Calculated properties

According to PBEsol, CaBi2HfO6 [#187] has a V/N of 15.4 Å^3/atom.
At the BEEF-vdW level, BaAgZn6 [#123] shows a V/N of 22.2 Å^3/atom.
At the r2SCAN level, ZrTiPd2Si4 [Pm] shows a DOS near E_F (about ±0.2 eV) of 0.382 states/eV per atom.
At the LDA level, Ba2Al7Sn [#115] (at the lattice parameters of Ba2Ga7Sn) shows a DOS near E_F (about ±0.2 eV) of 0.298 states/eV per atom.
According to HSE06, W2CoNiSi2 [#166] has a DOS near E_F (about ±0.2 eV) of 0.529 states/eV per atom.
According to r2SCAN, Ba6CaAu [#139] has a DOS near E_F (about ±0.2 eV) of 1.276 states/eV per atom.
According to r2SCAN, CsMg2Cd2As3 [#47] has a polycrystalline P-wave velocity of 3.412 km/s, a transverse elastic wave velocity in the polycrystal of 1.985 km/s and a Debye temperature from elastic constants of 217.3 K.
At the r2SCAN level, InScSe2 [#12] shows a formation energy from the elements of -1.34 eV/atom.
Measurements on PbHfS3 (Pnma) find a volume of 23.40 Å³/atom (diffraction). According to SevenNet-l3i5 (machine-learned potential), PbHfS3 [R-3] has a V/N of 25.3 Å^3/atom.
When unstrained ZnS (phase not stated) is measured, the hole mass is 0.58 m_e (300 K, zincblende and wurtzite not distinguished). According to optB88-vdW, 4H-ZnS ([0001], [1-100] shear strain component = +1.8%) has a hole effective mass (harmonic mean over directions) of 0.431 m₀, a ΔE vs. the undeformed cell of 0.439 meV atom⁻¹ and a stress in shear of 0.424 GPa.
According to HSE12, WAu3 [#59] has a calculated VBM–CBM gap of 0.00 eV.
At the LDA+U level, Cs2MnF5 [P4/mmm] (remark: not the ground state) shows a total magnetic moment per atom of 0.50 Bohr magnetons per atom.
At the PBEsol level, Cr4AlN3 [#194] (at the lattice parameters of Ti4AlN3) shows a DOS near E_F (about ±0.4 eV) of 0.814 states/eV per atom, a spin polarization ratio near the Fermi energy of 47.85 % and a highest spin moment of any atom of 2.293 μB.
At the PBEsol level, Ni2Al3 [#139] (under uniaxial strain of +2.4% in the [100] direction, other dimensions fixed) shows a DOS near E_F (about ±0.2 eV) of 0.272 states/eV per atom, a ΔE vs. the undeformed cell of 3.846 meV atom⁻¹ and a σ_uniaxial (tensile > 0) of 4.125 GPa.
When PbF4 (I4/mmm) is measured, the volume is 14.48 Å³/atom (diffraction). At the PET-OMAD-S+D3(BJ) (machine-learned potential) level, PbF4 [C2/c] shows a V/N of 12.7 Å^3/atom.
At the r2SCAN level, Ti2MoN3 [#71] (under 3 GPa pressure) shows a DOS near E_F (about ±0.2 eV) of 0.411 states/eV per atom.